Computed values

| Compound | Symmetry | Case | experiment | Theory | Result |
|---|---|---|---|---|---|
| Al | I41/amd, #141 | - | - | DFT (PBE) | average DOS within approximately ±0.2 eV of the Fermi level 0.491 states/eV per atom; mean Fermi velocity ⟨vF⟩ 13.80 10⁵ m/s |
| matlockite (PbFCl) | P4/nmm | - | a = 4.11, c = 7.246 Å, density = 7.05 g/cm³ (tetragonal, 298 K) | DFT (PBEsol) | unit-cell edge length a 4.061 Å; lattice parameter c 7.186 Å; crystallographic density Dx 7.331 g/cc; average nearest-neighbour interatomic distance 2.698 Å |
| Si3Ge7 | Cm, #8 | - | - | DFT (PBE) | V/N 22.8 Å3/atom |
| Li3PO4 | Pmn21, #31 | at the lattice parameters of Li3VO4 | unstrained Li3PO4 (Pnma): optical gap = 8.37 eV (single crystal, 78 K, optical absorption edge at K = 100 cm-1) | HSEsol | calculated energy gap 7.05 eV |